{"formula": "Sn2SeTe", "case": "sheet", "xc": "r2SCAN+rVV10", "ionisation energy [eV]": 4.09}
{"formula": "B1 Sb1", "sg": "P4/nmm, No. 129", "xc": "DFT (r2SCAN)", "remark": "doubtful: it includes the strain energy of another functional's geometry", "E_f [eV/atom]": 0.94}
{"formula": "MoSeS", "sg": "P-3m1", "case": "+1.2% biaxial strain in the (0001) plane", "xc": "PBE+D3(BJ)", "ε_s": 14.1}
{"formula": "cubic perovskite BaMoO3", "sg": "Pm-3m", "xc": "PW91", "volume [Å^3/atom]": 13.5}
{"formula": "Al1 Cl1 O1", "sg": "Pmmn, No. 59", "case": "+2% uniaxial deformation along [100]", "xc": "r2SCAN+rVV10", "lowest zone-center optical phonon frequency (negative if imaginary) [cm^-1]": 130.7}
{"formula": "CdHgI4", "sg": "P-4m2", "case": "-1.5% biaxial strain in the (001) plane", "xc": "PBE+D3(BJ)", "lowest zone-center optical phonon frequency (negative if imaginary) [cm^-1]": 15.06}
{"formula": "Fe3 Ni4 Pd2 Pt3", "sg": "Pmm2, No. 25", "xc": "EAM (force field)", "bulk modulus B_0 [GPa]": 179}
{"formula": "rock-salt ZrN", "xc": "DFT-PBEsol", "DOS near E_F (about ±0.2 eV) [states/eV per atom]": 0.324, "average v_F [10⁵ m/s]": 10.42, "modulus of rigidity (Hill average) [GPa]": 157.9, "Young's modulus E in the Hill approximation [GPa]": 396.5, "elastic constant C11 [GPa]": 583.5, "elastic constant C12 [GPa]": 113.5, "experiment": "shear modulus 153 GPa (rock salt, average shear modulus), Young's modulus 510 GPa (fcc), C11 471 GPa (rock salt), C12 88 GPa (rock salt)"}
{"formula": "VZrTiN3", "sg": "P3m1", "xc": "PET-OMat-S (machine-learned potential)", "remark": "without LO-TO splitting", "ω_max(Γ) [cm^-1]": 565}
{"formula": "K2O6BrCl", "sg": "Cm", "xc": "DFT-PBEsol", "remark": "doubtful", "effective mass of electrons [m0]": 0.78}
{"formula": "ScFeGe", "sg": "P-62m", "case": "+0.8% uniaxial strain along [0001]", "xc": "CHGNet 0.3.0 (machine-learned potential)", "volume [Å^3/atom]": 16.0}
{"formula": "Al1 O3 Sc1", "sg": "R3c, No. 161", "xc": "rigid-ion Morse (force field)", "lowest zone-center optical phonon frequency (negative if imaginary) [cm^-1]": 216.1}
{"formula": "gamma-MoC", "case": "-0.5% uniaxial deformation along [0001]", "xc": "DFT (LDA)", "volume [Å^3/atom]": 9.9}
{"formula": "Br1 N1 Tc1", "sg": "P6̄m2, No. 187", "xc": "DFT (LDA)", "DOS near E_F (about ±0.2 eV) [states/eV per atom]": 0.600}
{"formula": "Ge1 O8 Si1 Sn2", "sg": "Cmm2, No. 35", "xc": "SevenNet-0 (machine-learned potential)", "modulus of rigidity (Hill average) [GPa]": 105.2, "Young's modulus E in the Hill approximation [GPa]": 267.1, "ν_H": 0.269, "polycrystalline P-wave velocity [km/s]": 7.416, "shear sound speed (polycrystalline) [km/s]": 4.170, "θ_D from elastic constants [K]": 627.7}
{"formula": "BiMnF6", "sg": "Cmme", "xc": "PBE+U", "volume [Å^3/atom]": 13.7}
{"formula": "Gd1 Ru2 Si2", "sg": "I4/mmm, No. 139", "xc": "DFT (LDA)", "DOS near E_F (about ±0.2 eV) [states/eV per atom]": 0.555, "near-E_F spin polarization [%]": -12.59, "maximum local spin moment [μ_B]": 6.929, "experiment": "ordered moment 6.98 μB (for Gd, at 5 K, by neutron diffraction, on a powder)"}
{"formula": "rosiaite-type SrSb₂O₆", "xc": "DFT-PBEsol", "mass density [g/cc]": 5.412, "mean nearest-neighbor separation [Å]": 2.066, "a-axis lattice constant [Å]": 5.304, "c-axis length [Å]": 5.378, "mean bond length between the Sr site and its 6 nearest neighbours [Å]": 2.540, "experiment": "a = 5.272, c = 5.366 Å (294 K, diffraction)"}
{"formula": "B1 C1 Nb4 O2", "sg": "P3̄m1, No. 164", "xc": "SevenNet-0 (machine-learned potential)", "elastic constant C11 [GPa]": 361.3, "elastic constant C12 [GPa]": 239.1, "elastic constant C13 [GPa]": 226.6, "elastic constant C33 [GPa]": 459.8, "elastic constant C44 [GPa]": -10.21}
{"formula": "ordered Sn₀.₂₅Ge₀.₇₅Te", "sg": "C2/m, No. 12", "xc": "PET-OMAD-S (machine-learned potential)", "volume [Å^3/atom]": 26.9}
{"formula": "8H-ZnS", "sg": "P6₃mc, No. 186", "case": "external pressure of 8 GPa", "xc": "DFT-PBEsol", "a-axis lattice constant [Å]": 3.682, "c-axis length [Å]": 24.10, "mass density [g/cc]": 4.574, "mean nearest-neighbor separation [Å]": 2.256, "minimum first-shell distance around S [Å]": 2.254, "maximum first-shell bond length around sulfur [Å]": 2.260, "experiment": "ZnS (8H, P63mc) at ambient pressure: a = 3.82, c = 24.96 Å; ZnS (wurtzite, P63mc) at ambient pressure: density 4.1 g/cm³ (300 K)"}
{"formula": "Al2 Ir1", "sg": "P4/mmm, No. 123", "xc": "revPBE", "DOS near E_F (about ±0.4 eV) [states/eV per atom]": 0.321}
{"formula": "C", "sg": "R-3m", "xc": "rVV10", "a-axis lattice constant [Å]": 2.470, "c-axis length [Å]": 20.62, "mass density [g/cc]": 2.196, "mean nearest-neighbor separation [Å]": 1.426, "minimum first-shell distance around C [Å]": 1.426, "maximum first-shell bond length around carbon [Å]": 1.426, "experiment": "C (phase not stated): density 2.25 g/cm³"}
{"formula": "La2PtSi6", "sg": "Amm2", "case": "-2.4% biaxial strain in the (001) plane", "xc": "PET-OMat-S (machine-learned potential)", "strain energy [meV atom⁻¹]": 12.37, "mean in-plane stress (negative in compression) [GPa]": -4.158}
{"formula": "O9 Sn2 Sr3 Zr1", "sg": "Cmmm, No. 65", "case": "-2% isotropic strain within the (010) plane", "xc": "DFT-PBEsol", "maximum first-shell bond length around strontium [Å]": 2.982, "out-of-plane strain normal to (010) [%]": 1.465}
{"formula": "zinc-blende ZnTe", "case": "+0.8% uniaxial deformation along [001]", "xc": "DFT-PBE", "computed lowest direct bandgap [eV]": 1.046, "experiment": "unstrained ZnTe (F-43m): band gap 2.39 eV (2 K)"}
{"formula": "Sr2SbNbO6", "sg": "Pmm2", "xc": "HSE06@PBE", "computed lowest direct bandgap [eV]": 2.327}
{"formula": "Co1 Ir1 Ru1", "sg": "P3m1, No. 156", "xc": "AM05", "total magnetic moment per atom [μB/atom]": 0.00}
{"formula": "15R-SiC", "xc": "DFT-PBEsol", "volume [Å^3/atom]": 10.3, "experiment": "SiC (P3m1): volume 10.35 Å³/atom (diffraction)"}
{"formula": "Ge1 Mg2 O6 Ti1", "sg": "R3, No. 146", "case": "external pressure of 10 GPa", "xc": "DFT (r2SCAN)", "volume [Å^3/atom]": 9.5}
{"formula": "Mg1 O6 Zn5", "sg": "P3m1, No. 156", "xc": "PBE+D3", "remark": "doubtful: the differences between the cells may be largely numerical noise or rounding", "effective mass of electrons [m0]": 0.20}
{"formula": "GeSi4C5", "sg": "I-4", "xc": "GFN1-xTB (tight binding)", "shear sound speed (polycrystalline) [km/s]": 6.098, "θ_D from elastic constants [K]": 891.4}